Calculated properties

## RhMoV2 (Fm-3m, #225)
hybrid DFT (HSE06) results
E_form: -0.3 eV per atom

## Al2NiRh (Fm-3m, #225)
hybrid DFT (HSE06) results
remark: doubtful: it includes the strain energy of another functional's geometry
E_form: -1.0 eV per atom

## Fr2NaGaCl3F3 (Fmm2)
DFT (r2SCAN) results
volume: 25 Å3/atom

## CaAuAs (P-6m2)
optB88-vdW results
bulk modulus: 63 GPa

## KO8 (I4mm, #107)
AM05 results
volume: 16 Å3/atom

## CoIrRuNb (Pmmm, #47), pressure: 3 GPa
DFT (r2SCAN) results
longest Ru–X distance (X = first-shell neighbor): 2.694 angstrom
relative volume variation: -0.998 %

## Ba2O8I3Br (C2, #5)
SevenNet-l3i5 (machine-learned potential) results
E_form: -1.0 eV per atom

## CdIn2SiO6 (R3), +2.25% biaxial strain in the (0001) plane
DFT-PBEsol results
strain-induced change in total energy: 13.43 meV/atom
mean biaxial stress (tension positive): 8.198 GPa

## Sn2ScLiO6 (R3, #146)
DFT-PBEsol results
frequency of the lowest Γ-point optical mode (negative values denote imaginary frequencies): 166.7 cm⁻¹
mean electronic dielectric constant ε∞: 4.497
orientationally averaged refractive index in the long-wavelength limit: 2.121
birefringence n∥ − n⊥ relative to the optic axis: -0.041

## CuAl2-type NiZr2, +0.75% axial strain in the [110] direction
DFT (r2SCAN) results
volume: 18 Å3/atom
lab value: unstrained NiZr2 (I4/mcm): volume = 18.47 Å³/atom (diffraction)

## Al5PBi2Sb2 (R3m), -0.8% biaxial strain in the (0001) plane
DFT (r2SCAN) results
unit cell dimension a: 4.286 angstrom
c: 53.23 angstrom
D_calc: 4.868 g/cm3
avg. NN distance rNN: 2.591 angstrom
shortest Bi–neighbor distance in the first coordination shell: 2.679 angstrom
longest Bi–X distance (X = first-shell neighbor): 2.736 angstrom

## InY (Cmcm, #63)
hybrid DFT (HSE06) results
remark: doubtful: it relaxed to a cell whose proportions differ from the given one's by over 8%
calculated energy gap: 0.0 eV